{"formula": "Al2Si", "sg": "P6_222, No. 180", "xc": "PET-OMat-S (machine-learned potential)", "mean atomic volume [Å3/atom]": 16}
{"formula": "ordered Mg0.25Zn0.75O", "sg": "Pmm2, No. 25", "case": "+1.6% uniaxial strain along [100]", "xc": "PBE", "mean atomic volume [Å3/atom]": 12}
{"formula": "Ir2PtNiSi4", "sg": "Pm", "xc": "SevenNet-0 (machine-learned potential)", "mean atomic volume [Å3/atom]": 14}
{"formula": "ordered Sn0.75Ge0.25O2", "sg": "Pmmm, No. 47", "xc": "PBEsol", "mean atomic volume [Å3/atom]": 12}
{"formula": "BaO3Re", "sg": "P6_3mc, No. 186", "xc": "PBEsol", "mean atomic volume [Å3/atom]": 15}
{"formula": "SiSn", "sg": "P-3m1", "xc": "PET-MAD-S 1.6 (machine-learned potential)", "mean atomic volume [Å3/atom]": 27}
{"formula": "S", "sg": "P3_121, No. 152", "xc": "rSCAN", "remark": "doubtful: it relaxed to a cell whose proportions differ from the given one's by over 8%", "mean atomic volume [Å3/atom]": 27, "experiment": "S (Fddd): volume 25.76 Å³/atom (298 K, diffraction)"}
{"formula": "La4Sb3", "sg": "I-43d, No. 220", "case": "-1.6% uniaxial strain along [111]", "xc": "PBE", "mean atomic volume [Å3/atom]": 33, "experiment": "unstrained La4Sb3 (I-43d): volume 31.89 Å³/atom (diffraction)"}
{"formula": "AuCdLu6", "sg": "Pm-3, No. 200", "xc": "PBE", "mean atomic volume [Å3/atom]": 26}
{"formula": "ilmenite-type SnMnO3", "sg": "R-3", "case": "at 7.5 GPa", "xc": "rigid-ion Morse (force field)", "mean atomic volume [Å3/atom]": 12, "experiment": "SnMnO3 (R-3) at ambient pressure: volume 12.02 Å³/atom (diffraction)"}
{"formula": "skutterudite RhSb3", "xc": "PET-MAD-S 1.6 (machine-learned potential)", "mean atomic volume [Å3/atom]": 25, "experiment": "volume 24.59 Å³/atom (diffraction)"}
{"formula": "Li5OSb", "sg": "F-43m, No. 216", "xc": "PBEsol", "mean atomic volume [Å3/atom]": 16}
{"formula": "MgO2Sn", "sg": "P4mm, No. 99", "xc": "MACE-MPA-0+D3(BJ) (machine-learned potential)", "mean atomic volume [Å3/atom]": 17}
{"formula": "BaAg2ZrTe4", "sg": "Cmm2", "case": "+3% uniaxial strain along [100]", "xc": "SevenNet-l3i5 (machine-learned potential)", "mean atomic volume [Å3/atom]": 36}
{"formula": "CTi", "sg": "P6_3mc, No. 186", "xc": "r²SCAN", "mean atomic volume [Å3/atom]": 12, "experiment": "CTi (Fm-3m): volume 10.13 Å³/atom (diffraction)"}
{"formula": "rock-salt BaS", "sg": "Fm-3m", "xc": "AM05", "mean atomic volume [Å3/atom]": 33, "experiment": "volume 32.58 Å³/atom (diffraction)"}